DFT results

mBEEF predicts that a Bi<sub>Nb</sub> center in Heusler NbRu<sub>2</sub>Al (1 in 8) has an electronic density of states near the Fermi level (within about 0.4 eV) of 0.055 states/eV per atom.
DFT (r2SCAN) predicts that a Mn<sub>Mo</sub> center in Mo2 Ta1 (I4/mmm) (1 in 18) has a lattice constant a of 3.179 angstrom, a lattice parameter c of 9.604 angstrom, an average of the 8 shortest interatomic distances from the doping site of 2.717 angstrom and a relative variation of the volume per atom of -0.876 %.
r²SCAN+D3(BJ) gives a neutral S vacancy in RbAuCdS2 (Pcca) (40-atom cell, from the pure elements) a ΔE<sub>f</sub> of 2.3 eV.
DFT (LDA) predicts that ordered InP<sub>0.6</sub>As<sub>0.4</sub> (11-20) (R-3m) (5.8 Å film) has a WF of 4.7 eV.
DFT (r2SCAN) predicts that a (0001)-oriented surface of Fe<sub>3</sub>Si (triiron silicide) (P6<sub>3</sub>/mmc) (6.1 Å film) has a magnetic moment per atom of 1.9 μB/atom.
DFT (r2SCAN) predicts that ordered Mg<sub>0.5</sub>Cd<sub>0.5</sub>S (Pmmn) has a calculated lowest direct band-gap energy E<sub>dir</sub> of 2.133 eV.
DFT (r2SCAN) predicts that a Nb<sub>Ta</sub> center in Ni1 Rh1 Ta1 Zn1 (I-4m2) (1 in 8) (remark: doubtful: the average over energy may be far from the value at the Fermi level itself, and can even change the other way) has an electronic density of states near the Fermi level (within about 0.4 eV) of 0.550 states/eV per atom.
r²SCAN+D3(BJ)+SOC gives Ga2 Mg6 N1 (111) (Fm-3m) (14.9 Å film) a WF of 3.9 eV.
MACE-MPA-0 (machine-learned potential) gives Ge4 Hf1 Nb3 Pt4 (Pm) a ΔE<sub>f</sub> of -0.7 eV per atom.
DFT (r2SCAN) gives Al4 Au1 Ba2 Pt1 (010) (Amm2) (6.4 Å film) a surface energy of 1.0 J m-2.
HISS gives a neutral v<sub>Sn</sub> center in Ba1 Pd2 Sb1 Sn1 (P4/nmm) (30-atom cell) an electronic density of states near the Fermi level (within about 0.4 eV) of 0.469 states/eV per atom.
DFT (r2SCAN) predicts that an Al<sub>Ir</sub> center in CaIrO<sub>3</sub> (calcium iridate) (Cmcm) (1 in 6) has an electronic density of states near the Fermi level (within about 0.4 eV) of 0.465 states/eV per atom.
DFT-PBEsol predicts that Bi5 Ge1 Pt3 (10-10) (P31m) (22.7 Å film) has a surface energy of 0.7 J m-2.
mBEEF predicts that a sheet of Hf3S5Te (P31m) (4 layers) (remark: doubtful) has an E<sub>vac</sub> − E<sub>VBM</sub> of 6.2 eV.
HSEsol predicts that Na2AgPbCl6 (R3) has an electronic density of states near the Fermi level (within about 0.4 eV) of 0.204 states/eV per atom.
PET-OMAD-S (machine-learned potential) gives C2 Hf3 (R-3m) a volume per atom of 15 Å3/atom.
TM gives Cr1 Ga2 Ti2 (P4/mbm) a magnetic moment per atom of 0.3 μB/atom.
DFT-PBEsol predicts that N1 Si1 Ti2 (R-3m) has an electronic density of states near the Fermi level (within about 0.4 eV) of 0.699 states/eV per atom.
DFT (LDA) gives a neutral Al<sub>Sn</sub> center in Al1 Pt9 Sn2 (P4/mmm) (24-atom cell, from the pure elements) (remark: doubtful: it includes the strain energy of another functional's geometry) a ΔE<sub>f</sub> of -0.8 eV.
DFT (r2SCAN) gives a (11-20)-oriented surface of RbHS (rubidium hydrosulfide) (R3m) (15.5 Å film) a surface energy of 0.2 J m-2.
PET-OMAD-S (machine-learned potential) predicts that Ga3 Y1 Zn1 (100) (I4mm) (10.4 Å film) has a surface energy of 0.8 J m-2.
DFT (LDA) predicts that Ca1 Ga1 Ir2 Y1 (010) (Imm2) (8.6 Å film) (remark: doubtful: it includes the strain energy of another functional's geometry) has a surface energy of 1.9 J m-2.
hybrid DFT (HSE06) predicts that a neutral Pd<sub>Ag</sub> center in Ag3 Pd1 (P6<sub>3</sub>/mmc) (24-atom cell, Pd-rich) (remark: doubtful: it includes the strain energy of another functional's geometry) has a ΔE<sub>f</sub> of -0.2 eV.
hybrid DFT (HSE06) predicts that a Cr<sub>Si</sub> center in wurtz-stannite MgCu<sub>2</sub>SiS<sub>4</sub> (1 in 4) (remark: doubtful: it includes the strain energy of another functional's geometry) has a substitutional energy of 1.2 eV.
DFT-PBEsol gives the (010) surface of Mo2RuTe4 (P-1) (13.9 Å film) a surface energy of 0.3 J m-2.
r²SCAN+D4 predicts that ThNCl (thorium nitride chloride) (P4/nmm) has a calculated largest E<sub>g</sub> near the Fermi energy of 2.780 eV and a calculated electronic gap between occupied and empty levels of 2.780 eV. Experiment gives it a band gap of 3.79 eV (UV-vis diffuse reflectance).
TPSSh gives a neutral v<sub>Mg</sub> center (next to 4 S) in Cd2 Mg2 S3 Se1 (Cm) (32-atom cell) a calculated largest E<sub>g</sub> near the Fermi energy of 1.782 eV, a calculated electronic gap between occupied and empty levels of 0.000 eV, a total spin moment m<sub>s</sub> of the cell of 2 μB and a maximum site-projected spin moment of 0.349 μB.
SevenNet-l3i5 (machine-learned potential) predicts that InB4Sb5 (Imm2) has a volume per atom of 21 Å3/atom.
hybrid DFT (HSE06) predicts that BaCuCrS3 (P21/m) (remark: doubtful) has a hole conductivity effective mass (directional harmonic mean) of 0.919 mₑ.
MGGAC gives C2 Er1 Ni1 (Amm2) an electronic density of states near the Fermi level (within about 0.4 eV) of 0.329 states/eV per atom, a spin polarisation of the electronic states near the Fermi level of -15.36 % and a maximum site-projected spin moment of 2.978 μB.
DFT-PBEsol predicts that corundum-type gallium(III) oxide (11-20) (5.0 Å film) has a CBM depth below vacuum of 5.4 eV. Experimentally, Ga2O3 (C2/m) has an electron affinity of 4 eV.
hybrid DFT (HSE06) predicts that a neutral Ta vacancy (site 3 of 3) in TiTa3NbC5 (Cm) (30-atom cell) has an electronic density of states near the Fermi level (within about 0.4 eV) of 0.209 states/eV per atom.